Crystal	Symmetry	Case	Method	Remark	Result	experiment
CuAu-ordered In$_{0.5}$Ga$_{0.5}$P	-	+2.4% biaxial strain parallel to (001), zero out-of-plane strain	DFT-PBEsol	-	mean distance to the nearest neighbour 2.457 Å; shortest distance from Ga to its first shell of neighbours 2.424 Å; longest distance from Ga to its first shell of neighbours 2.424 Å	-
NaTaF6	P42/mcm	-	PET-MAD-S 1.6 (machine-learned potential)	-	elastic constant C44 0.60 GPa; Poisson's ratio (Hill average) 0.432	-
ordered AgAl$_{0.5}$Ga$_{0.5}$O$_{2}$	C2/m, monoclinic	-	vdW-DF2	doubtful: it includes the strain energy of another functional's geometry	energy of formation -1.79 eV/atom	-
Cr$_{2}$N	P4$_{2}$/mnm, tetragonal	-	PET-OMat-S (machine-learned potential)	-	energy relative to the P-31m structure 92.18 meV/atom	-
GaInPAs	Ima2	-	MACE-MPA-0 (machine-learned potential)	-	volume 25.2 Å³/atom	-
InAl$_{5}$NAs$_{5}$	Pmm2, orthorhombic	-	SevenNet-l3i5+D3(BJ) (machine-learned potential)	-	volume 21.1 Å³/atom	-
Nb$_{2}$PtLi$_{3}$	Pmm2, orthorhombic	-	PET-OMat-S (machine-learned potential)	doubtful: it relaxed to a cell whose proportions differ from the given one's by over 8%	lowest optical phonon at the zone centre (negative if imaginary) 36.25 cm⁻¹	-
ScSeS	P$\bar{1}$, triclinic	-	SevenNet-l3i5 (machine-learned potential)	-	bulk modulus 40 GPa	-
Ti$_{4}$TaSi$_{5}$	P4/mmm, tetragonal	-	DFT-PBEsol	-	reflectance at 589 nm 65.95 %; refractive index at 589 nm 2.228; extinction coefficient at 589 nm 3.969; refractive index at 193 nm 1.809; extinction coefficient at 193 nm 2.678	-
La$_{5}$Ge$_{4}$	C2/m, monoclinic	-	HISS	-	density of states within about 0.2 eV of the Fermi level 0.452 states/eV per atom	-
TiRu$_{2}$Ni	P4/mmm, tetragonal	-	BEEF-vdW	-	lowest optical phonon at the zone centre (negative if imaginary) 141.0 cm⁻¹	-
GdAu$_{6}$Si$_{2}$	P4/mmm, tetragonal	-	SCAN+rVV10	doubtful: it relaxed to a cell whose proportions differ from the given one's by over 8%	volume 17.6 Å³/atom	-
Zr$_{4}$GaCdC$_{2}$	P$\bar{6}$m2, hexagonal	-	DFT-HSE06	-	density of states within about 0.2 eV of the Fermi level 0.313 states/eV per atom	-
C$_{20}$H$_{16}$Br$_{2}$	P$\bar{1}$, triclinic	-1.6% equibiaxial strain in (001)	HSE06+D3	-	lattice constant a 4.387 Å; lattice constant b 7.358 Å; lattice constant c 12.61 Å; density 1.745 g/cm³; mean distance to the nearest neighbour 1.179 Å; shortest distance from H to its first shell of neighbours 1.082 Å	-
HfMnAu$_{6}$	C2/m, monoclinic	[010] axis strained uniaxially by +1.2%	DFT-r2SCAN	-	net moment 0.57 μB/atom	-
AgTaF$_{6}$	P4$_{2}$/mcm, tetragonal	-	SG4	-	volume 15.1 Å³/atom	volume 14.98 Å³/atom (diffraction)
AgBi2S3Cl	P21/m	-1% biaxial strain in the (001) plane	DFT-PBEsol	-	mean electron mass 0.33 m_e	-
Pt$_{4}$Ni$_{3}$	R3, rhombohedral	NM calculation	DFT-HSE06	-	volume 13.3 Å³/atom	-
Cs$_{3}$FeO$_{4}$	I4/mmm, tetragonal	-	LAK	doubtful: it includes the strain energy of another functional's geometry	energy of formation -1.46 eV/atom	-
Ba$_{2}$TlSbO$_{6}$	P4/mmm, tetragonal	33% unlike-species pairs, P4/mmm ordering	vdW-DF3-opt2	doubtful: it includes the strain energy of another functional's geometry	energy relative to the Fm-3m order 52.23 meV/atom	-
MnFeCo$_{3}$Ni$_{3}$	Cccm, orthorhombic	+2% equibiaxial strain in (001)	DFT-PBEsol	-	calculated band gap 0.00 eV	-
Ni	-	+1% equibiaxial strain in (110)	OFR2	-	volume 10.5 Å³/atom	unstrained Ni (Fm-3m): volume 10.94 Å³/atom (diffraction)
MgGa$_{2}$O$_{4}$	Cmce, orthorhombic	-	DFT-PBEsol	doubtful	hole mass (harmonic mean over directions) 1.849 m_e	-
B2 FeSi	-	+1% equibiaxial strain in (111)	r2SCAN+rVV10	-	calculated band gap 0.00 eV	unstrained FeSi (cubic B20, P213): band gap 0.07 eV (single crystal, infrared reflectivity)
OsO$_{2}$F$_{4}$	P6$_{1}$, hexagonal	+1.5% equibiaxial strain in (0001)	r2SCAN+D3(BJ)	-	mean electron mass 4.04 m_e	-
GeSiCSn	I2$_{1}$2$_{1}$2$_{1}$, orthorhombic	[010] axis strained uniaxially by -1%	GW (G0W0 from r2SCAN)	-	calculated band gap 0.81 eV	-
Ca$_{3}$Cu$_{2}$Zn$_{2}$P$_{4}$	P$\bar{3}$m1, trigonal	-	DFT-r2SCAN	-	volume 18.7 Å³/atom	volume 18.71 Å³/atom (diffraction)
ordered Mo$_{0.5}$W$_{0.5}$IrCo$_{2}$	Amm2, orthorhombic	-	vdW-DF-cx	-	net moment 0.12 μB/atom	-
chalcopyrite MgGeAs$_{2}$	-	under 0.5 GPa	DFT-HSE06	-	lattice constant a 5.941 Å; lattice constant c 11.07 Å; density 4.196 g/cm³; mean distance to the nearest neighbour 2.474 Å; shortest distance from As to its first shell of neighbours 2.430 Å; longest distance from As to its first shell of neighbours 2.607 Å	-
foordite (SnNb$_{2}$O$_{6}$)	-	-	DFT-r2SCAN	-	volume 13.0 Å³/atom	volume 12.87 Å³/atom (diffraction)
InGa$_{2}$TeSe$_{2}$	P3m1, trigonal	-2% equibiaxial strain in (0001)	rev-vdW-DF2	-	volume 27.7 Å³/atom	-
Tl$_{2}$CdSiS$_{4}$	I$\bar{4}$2m, tetragonal	fixed Tl$_{2}$CdGeS$_{4}$ cell	DFT-PBEsol	-	elastic Debye temperature 165.5 K	-